PET-OMat-S (machine-learned potential) predicts that Ni₆MnCr (P4/mmm, No. 123) has a lowest q = 0 optical phonon frequency ν_opt (minus sign if imaginary) of 155.1 1/cm.

BEEF-vdW predicts that In₅N₂P₂Sb (R3m, No. 160) (at 2 GPa) has a volume of 23.3 A^3/atom.

PBEsol predicts that Li2SnS2Se (Cmc21) has a ρ_calc of 3.293 g/cm3, an average distance from each atom to its closest neighbor of 2.414 Å, a cell length a of 12.15 Å, a unit-cell edge length b of 6.975 Å, a lattice parameter c of 6.562 Å and a Li-site bond length averaged over the 4 nearest neighbours of 2.473 Å.

mBEEF gives Sn₂Fe₃ (R-3m, No. 166) (-1.5% biaxial strain in the (0001) plane) a DOS near E_F (about ±0.2 eV) of 0.414 states/eV per atom, a degree of spin polarisation around E_F of -2.94 % and a max. atomic spin moment m_s of 2.329 μB. Experiment gives unstrained Sn2Fe3 (R-3m) an ordered moment of 2.1 μB (single crystal, for Fe, 5 K, saturation magnetization per Fe).

SevenNet-l3i5 (machine-learned potential) predicts that Au₂Ag₅ (I4/mmm, No. 139) (-1% biaxial strain in the (100) plane) has a volume of 17.9 A^3/atom.

rev-vdW-DF2 gives PtRhMo₂ (Cmmm, No. 65) a volume of 14.8 A^3/atom.

MVS predicts that RuPtCuAl (F-43m) (remark: doubtful) has a degree of spin polarisation around E_F of -51.12 % and a max. atomic spin moment m_s of 0.784 μB.

PBEsol gives Sn6Ge7Pb3 (Pm) a volume of 30.3 A^3/atom.

RPA@r2SCAN predicts that Ga2AlN2P (Imm2) has a ΔH_f of -0.63 eV per atom.

LDA predicts that GaAu₆Pd (I4/mmm, No. 139) has a DOS near E_F (about ±0.2 eV) of 0.309 states/eV per atom.

PBEsol predicts that AlInS₃ (R3c, No. 161) (remark: without LO-TO splitting) has a top zone-centre optical mode of 366 1/cm.

rev-vdW-DF2 gives Te₂O₃F₂ (P-1, No. 2) (+3.6% uniaxial strain along [100], other dimensions held) a median optical transition energy of 6.335 eV, a strain energy E_s of 1.687 meV/atom and a uniaxial stress (tension positive) of 1.507 GPa.

r2SCAN predicts that rutile VO₂ (+3% uniaxial strain along [110]) has a cell length a of 4.616 Å, a lattice parameter c of 2.813 Å, a ρ_calc of 4.598 g/cm3, an average distance from each atom to its closest neighbor of 1.913 Å, a distance from oxygen to the closest atom in its first coordination shell of 1.905 Å and a d_max from O to its first coordination shell of 1.999 Å. Experiment gives unstrained VO2 (VO2 (R), rutile, P42/mnm) a = 4.53, c = 2.869 Å (polycrystal). Experiment gives unstrained VO2 (tetragonal, P42/mnm) a density of 4.65 g/cm³ (theoretical density).

PET-OMat-S (machine-learned potential) predicts that RhKCsF₆ (P3m1, No. 156) (+3% shear strain between [0001] and [1-100]) (remark: doubtful: it relaxed to a cell whose proportions differ from the given one's by over 8%) has a strain energy E_s of 0.349 meV/atom and a shear stress σ_s of 0.194 GPa.

SCAN predicts that M'-LuTaO4 (P2/c) (+1.5% biaxial strain in the (010) plane, other dimensions held) has an electron band mass of 2.13 m_e.

BEEF-vdW gives Cd₅MgS₄Te₂ (P3m1, No. 156) a lowest q = 0 optical phonon frequency ν_opt (minus sign if imaginary) of 19.19 1/cm.